First-principles data

monoclinic As$_{4}$BGa$_{3}$ in Cm was studied in AM05, where its calculated band gap equals 0.38 eV.

Mn2Ni9Sb in P4/mmm was studied in PBEsol+DMFT, where its calculated band gap equals 0.00 eV.

RbGdTe2 in R-3m was studied in M05-2X, where its calculated band gap equals 4.00 eV.

rhombohedral As$_{2}$Ga$_{6}$InSb$_{5}$ in R3m (under biaxial strain of -1.5% in the (0001) plane) was studied in r²SCAN, where its average DOS within approximately ±0.4 eV of the Fermi level equals 0.034 states/eV per atom, its strain energy E$_{s}$ equals 5.356 meV per atom and its half-trace of the in-plane stress tensor (compression negative) equals -2.035 GPa.

orthorhombic In$_{2}$PbPd$_{8}$Sb$_{4}$Sn in Cmmm was studied in SevenNet-l3i5 (machine-learned potential), where its atomic volume equals 21.1 Å³ per atom.

Within r²SCAN, tetragonal NbPt in P4/nmm (lattice fixed to that of NbCu) is found to have an incompressibility of 351 GPa.

Within r²SCAN, monoclinic KSe$_{2}$Ti in C2/c (lattice fixed to that of RbTiSe$_{2}$) (remark: doubtful) is found to have a hole eff. mass (directional harmonic avg.) of 3.648 m_0.

tetragonal LaMnNSi in P4/nmm (spin polarisation off) was studied in LDA (remark: doubtful: it includes the strain energy of another functional's geometry), where its ΔE vs. FM start equals 62.37 meV per Mn atom.

PdPt2BiTe in P21/m was studied in PET-OMat-S (machine-learned potential) (remark: doubtful: it relaxed to a cell whose proportions differ from the given one's by over 8%), where its atomic volume equals 21.6 Å³ per atom.

Within WC, Cu2PbS3 in Cc (remark: doubtful: it includes the strain energy of another functional's geometry) is found to have a ΔH$_{f}$ of -0.24 eV per atom.

CuAlTe2 in I-42d (+0.8% uniaxial strain along [100]) was studied in r²SCAN, where its calculated direct band gap equals 1.645 eV. In the lab, unstrained CuAlTe2 (I-42d) shows a band gap of 2.06 eV.

monoclinic AsNO in Cc (lattice fixed to that of PNO) was studied in GGA-PBEsol, where its hole eff. mass (directional harmonic avg.) equals 1.387 m_0, its VRH shear modulus G equals 17.71 GPa, its aggregate Young's modulus Y (VRH) equals 48.97 GPa, its VRH Poisson's ratio equals 0.383 and its longitudinal acoustic velocity (polycrystalline average) equals 4.519 km/s.

hexagonal CrS in P6$_{3}$/mmc ((0001) in-plane biaxial strain of +2.4%, no out-of-plane cell relaxation) was studied in PBEsol+SOC, where its magnetic moment equals 0.00 μB per atom.

3R-TaS2 in R3m (-1% biaxial strain in the (0001) plane) was studied in r²SCAN+D3(BJ), where its atomic volume equals 19.1 Å³ per atom. In experiments on unstrained TaS2 (Fmm2), the volume is 35.06 Å³/atom (diffraction).

monoclinic Ga$_{2}$O$_{7}$Si$_{2}$ in C2/m was studied in HSE, where its calculated direct band gap equals 5.693 eV.

Within rVV10, triclinic C$_{16}$H$_{22}$O$_{8}$ in P$\bar{1}$ (under 1 GPa pressure) (remark: doubtful: the cell isn't fully relaxed) is found to have a lowest optical-branch frequency at the BZ center (negative for an imaginary mode) of 59.12 1/cm.